[r2SCAN] tetragonal Pt3Nb2 (space group I4/mmm): lowest Γ-point phonon frequency excluding acoustic modes (imaginary reported as negative) = 44.27 cm⁻¹
[vdW-DF-cx+U] hexagonal BiAgEu (space group P6_3mc): net magnetic moment μ = 2.34 μB per atom
[PBEsol] tetragonal MnCuYGe2 (space group I-4m2) (remark: without LO-TO splitting): highest phonon wavenumber at q = 0 (without LO–TO splitting) = 270 cm⁻¹
[optB88-vdW] rutile GeO2 (space group P4_2/mnm), biaxially strained by -1.5% in the (110) plane: elastic strain energy = 8.150 meV/atom, mean in-plane stress σ_∥ (positive = tensile) = -9.082 GPa
[LDA] tetragonal Al3OsMn2 (space group P4/mmm): N(E) within ~0.2 eV of E_F = 0.926 states/eV per atom, DOS spin polarization near E_F = -64.15 %, maximum local spin moment = 1.891 Bohr magnetons
[PBEsol] SrCu2 (space group I41/amd): calculated band-gap energy = 0.00 eV
[r2SCAN] BeCdHg3Te5 (space group P1): density ρ = 6.996 g/cm³, average nearest-neighbor distance = 2.649 angstrom, unit-cell parameter a = 6.393 angstrom, b = 7.784 angstrom, c = 7.803 angstrom, average bond length from Cd to its 4 closest atoms = 2.835 angstrom
[HSE06] tetragonal Al2ZnNiSr (space group I4mm) (remark: without LO-TO splitting): highest phonon wavenumber at q = 0 (without LO–TO splitting) = 285 cm⁻¹
[LDA] tetragonal Ga5AlCo4Ir2 (space group I4/mmm): net magnetic moment μ = 0.03 μB per atom
[PBEsol] triclinic SnAgF6 (space group P-1): c = 5.681 angstrom, density ρ = 4.585 g/cm³, average nearest-neighbor distance = 1.997 angstrom; vs measured: a = 5.204, b = 5.253, c = 5.632 Å (powder, on the paper's own axes)
[rSCAN] trigonal PbCd2S2Te (space group P3m1), at the lattice parameters of Cd2HgS2Te: calculated band-gap energy = 0.97 eV
[PET-OMat-S (machine-learned potential)] trigonal InAl3As3Bi (space group P3m1): arithmetic mean of the Voigt and Reuss shear moduli = 28.37 GPa, Young's modulus E in the Hill approximation = 72.15 GPa, elastic stiffness c11 = 91.08 GPa, elastic stiffness c12 = 36.42 GPa, elastic stiffness c13 = 26.69 GPa, elastic stiffness c33 = 111.9 GPa